Simulation summary

PBEsol gives Ag3Cu3Sn2 (space group Pm) a DOS within ~0.2 eV of EF of 0.288 states/eV per atom.

PBEsol predicts that Sr₃Fe₂O₅ (space group Immm) ((001) plane strained biaxially by -0.5%) has a DOS within ~0.2 eV of EF of 0.484 states/eV per atom, a spin polarization near the Fermi level of -68.63 %, a largest on-site spin moment of 2.116 μ_B and a mean in-plane stress (negative in compression) of -1.238 GPa. In experiments on Sr3Fe2O5 (Immm), the ordered moment is 2.76 μB (for Fe, at 1.4 K, by neutron diffraction, on a powder).

r²SCAN predicts that SnAg₂Cd (space group Fm-3m) (pressurized to 12 GPa) has a DOS within ~0.2 eV of EF of 0.305 states/eV per atom.

optB88-vdW predicts that MgPt4Sn (space group F-43m) has a DOS within ~0.2 eV of EF of 0.693 states/eV per atom.

PBE predicts that In4N3As (space group Amm2) has a DOS within ~0.2 eV of EF of 0.125 states/eV per atom.

PBE gives hexagonal VSi₂ (under biaxial strain of -4.5% in the (10-10) plane, other dimensions fixed) a DOS within ~0.2 eV of EF of 0.519 states/eV per atom, a ΔE vs. the undeformed cell of 87.47 meV/atom and a mean in-plane stress (negative in compression) of -27.21 GPa.

PBE gives ZrGa2-type TiAl₂ (+2% strain along the [010] axis, no transverse cell relaxation) a DOS within ~0.2 eV of EF of 0.459 states/eV per atom, a ΔE vs. the undeformed cell of 3.976 meV/atom and a uniaxial tensile stress (negative in compression) of 3.933 GPa.

PBE predicts that Sr₂RuNbO₆ (space group I4/m) has a DOS within ~0.2 eV of EF of 0.318 states/eV per atom, a spin polarization near the Fermi level of -82.30 % and a largest on-site spin moment of 0.796 μ_B.

PBE gives Ni₂Cu₃ (space group I4/mmm) (uniaxial strain ∥ [110]: +1%) (remark: doubtful) a DOS within ~0.2 eV of EF of 0.817 states/eV per atom.

r²SCAN gives Nb2SSe3 (space group P3m1) a DOS within ~0.2 eV of EF of 0.875 states/eV per atom.

MS2 gives HfIr2NiSi4 (space group Pm) (-1.6% biaxial strain in the (010) plane) a DOS within ~0.2 eV of EF of 0.488 states/eV per atom.

vdW-DF-cx predicts that CoPt₃GeSi₃ (space group Pm) ((010) plane strained biaxially by +1%) has a DOS within ~0.2 eV of EF of 0.291 states/eV per atom, a ΔE vs. the undeformed cell of 1.868 meV/atom and a mean in-plane stress (negative in compression) of 2.029 GPa.